Calculated properties

LDA predicts that rock-salt NaCl in No. 225 (remark: without LO-TO splitting) has a highest zone-center phonon frequency of 189 cm⁻¹. Measurements on NaCl (Fm-3m) find a highest zone-centre phonon of 164 cm⁻¹ (film, far-infrared transmission).
PBEsol gives AuPd2Sn in No. 187 (remark: doubtful: it relaxed to a cell whose proportions differ from the given one's by over 8%; without LO-TO splitting) a highest zone-center phonon frequency of 221 cm⁻¹.
PBEsol gives ordered CoGe0.25Si0.75 in No. 146 (remark: without LO-TO splitting) a highest zone-center phonon frequency of 427 cm⁻¹.
CHGNet 0.3.0 (machine-learned potential) predicts that A15 Mo3Ir (remark: without LO-TO splitting) has a highest zone-center phonon frequency of 171 cm⁻¹.
PBEsol gives cubic Li3Sb (+5.4% [001]/[110] shear strain) (remark: without LO-TO splitting) a highest zone-center phonon frequency of 380 cm⁻¹.
PET-OMAD-S (machine-learned potential) gives NbPd2 in Immm (remark: without LO-TO splitting) a highest zone-center phonon frequency of 196 cm⁻¹.
PBEsol gives LiZnP in F-43m (at 12 GPa) (remark: without LO-TO splitting) a highest zone-center phonon frequency of 457 cm⁻¹. In experiments on LiZnP (F-43m) at ambient pressure, the highest zone-centre phonon is 363 cm⁻¹ (Raman scattering).
r²SCAN gives CaF2-type PtGa2 (+3.38% [110]/[001] shear strain) (remark: without LO-TO splitting) a highest zone-center phonon frequency of 168 cm⁻¹.
PBEsol predicts that rock-salt CaSe in Fm-3m (remark: without LO-TO splitting) has a highest zone-center phonon frequency of 182 cm⁻¹. Measurements on it find a highest zone-centre phonon of 168 cm⁻¹ (single crystal, infrared reflection).
PBEsol predicts that ordered Hf0.25Zr0.5Ti0.25N in No. 123 (remark: without LO-TO splitting) has a highest zone-center phonon frequency of 552 cm⁻¹.
r²SCAN predicts that L12 LaPd3 in Pm-3m (-2.4% biaxial strain in the (001) plane) (remark: without LO-TO splitting) has a highest zone-center phonon frequency of 163 cm⁻¹.
PET-MAD-S 1.6 (machine-learned potential) predicts that K2PdF4 in No. 123 (remark: without LO-TO splitting) has a highest zone-center phonon frequency of 524 cm⁻¹.
SevenNet-0 (machine-learned potential) gives TlMgBi in P4/nmm (remark: doubtful: it relaxed to a cell whose proportions differ from the given one's by over 8%; without LO-TO splitting) a highest zone-center phonon frequency of 175 cm⁻¹.
PBEsol gives CsSnAs in P63mc (remark: without LO-TO splitting) a highest zone-center phonon frequency of 204 cm⁻¹.
PBE gives rock-salt MgO (remark: without LO-TO splitting) a highest zone-center phonon frequency of 368 cm⁻¹. Experiment gives it a highest zone-centre phonon of 396.5 cm⁻¹ (rocksalt, single crystal, 295 K, infrared reflectance).
PBEsol predicts that LaAu2B2 in No. 139 (remark: without LO-TO splitting) has a highest zone-center phonon frequency of 830 cm⁻¹.
PBEsol gives LiYS2 in R-3m (remark: without LO-TO splitting) a highest zone-center phonon frequency of 309 cm⁻¹.
PET-OMAD-S (machine-learned potential) gives wurtzite AlN in No. 186 (at 5 gigapascals) (remark: without LO-TO splitting) a highest zone-center phonon frequency of 733 cm⁻¹. As measured, AlN (F-43m) has a highest zone-centre phonon of 646 cm⁻¹ (film, infrared spectroscopic ellipsometry).
PBEsol gives cubic BaF2 (remark: without LO-TO splitting) a highest zone-center phonon frequency of 243 cm⁻¹. As measured, it has a highest zone-centre phonon of 240.9 cm⁻¹ (fluorite, single crystal, 300 K, Raman spectroscopy).
r²SCAN predicts that rock-salt TaC (at 4 gigapascals) (remark: without LO-TO splitting) has a highest zone-center phonon frequency of 552 cm⁻¹.
PBEsol gives pyrite-type CuS2 (remark: without LO-TO splitting) a highest zone-center phonon frequency of 507 cm⁻¹. Measurements on it find a highest zone-centre phonon of 512 cm⁻¹ (powder, Raman scattering in a diamond anvil cell).
PET-OMat-S (machine-learned potential) predicts that breithauptite (NiSb) (at 15 gigapascals) (remark: without LO-TO splitting) has a highest zone-center phonon frequency of 323 cm⁻¹.
PBE predicts that zinc-blende BP in F-43m (remark: without LO-TO splitting) has a highest zone-center phonon frequency of 800 cm⁻¹. In experiments on it, the highest zone-centre phonon is 794 cm⁻¹ (zinc blende, 300 K, Raman scattering).
r²SCAN gives ordered Ta0.5Nb0.5C in No. 123 (remark: without LO-TO splitting) a highest zone-center phonon frequency of 597 cm⁻¹.
PBEsol gives cubic ReO3 (at 20 gigapascals) (remark: without LO-TO splitting) a highest zone-center phonon frequency of 856 cm⁻¹.
PBEsol gives VSe in No. 194 (in the unit cell of NiSe) (remark: without LO-TO splitting) a highest zone-center phonon frequency of 306 cm⁻¹.
PBEsol predicts that ordered TiNb0.5Ta0.5N2 in No. 65 (remark: without LO-TO splitting) has a highest zone-center phonon frequency of 631 cm⁻¹.
r²SCAN gives WVC2 in P-3m1 (remark: without LO-TO splitting) a highest zone-center phonon frequency of 691 cm⁻¹.
PBEsol predicts that Hf2ZrC2N in No. 156 (remark: without LO-TO splitting) has a highest zone-center phonon frequency of 652 cm⁻¹.
PET-OMAD-S (machine-learned potential) predicts that YCo2Si2 in I4/mmm (remark: without LO-TO splitting) has a highest zone-center phonon frequency of 415 cm⁻¹.
PBEsol gives Na2Te in Fm-3m (at 1.5 GPa) (remark: without LO-TO splitting) a highest zone-center phonon frequency of 164 cm⁻¹.
PBE+rVV10L gives hcp Ag in No. 194 (remark: without LO-TO splitting) a highest zone-center phonon frequency of 163 cm⁻¹.